First-principles data

formula	space group	system	theory	remark	result	experimental value
trigonal Ga3P2As(11-20) surface	No. 156	7.9 Å thick film	vdW-DF-cx	-	ionization potential 5.1 eV	-
TlBi2	P6/mmm	-	DFT-PBE	-	cell parameter a 5.739 angstrom; c lattice constant 3.439 angstrom	a = 5.68, c = 3.37 Å (hexagonal AlB2-type, powder XRD)
hexagonal RbTiPBr2(11-20) surface	No. 187	8.4 Å thick film	DFT-PBE	-	E_vac − E_CBM 4.0 eV	-
Mo4SeS3Te4	-	free-standing 2D crystal	DFT-PBEsol	doubtful	E_vac − E_CBM 4.6 eV	-
SnSiGe2	P3m1	(11-20) surface, 4.2 Å film, hydrogen-capped	DFT-PBE	-	E_vac − E_CBM 3.0 eV	-
monoclinic TaNbAs3P	No. 8	-	DFT-PBE	-	mean interatomic distance between niobium and its 9 nearest neighbouring atoms 2.723 angstrom; mean interatomic distance between tantalum and its 9 nearest neighbouring atoms 2.721 angstrom	-
tetragonal LaAlSi	No. 109	substitutional Pb on the Si site, 1 in every 10 substituted	DFT-PBE	-	calculated gap between the highest occupied and lowest unoccupied levels 0.000 eV	-
anatase TiO2(100) surface	-	3.8 Å thick film	HSEsol	-	calculated energy gap 4.2 eV	bulk TiO2 (anatase, I41/amd): band gap 3.2 eV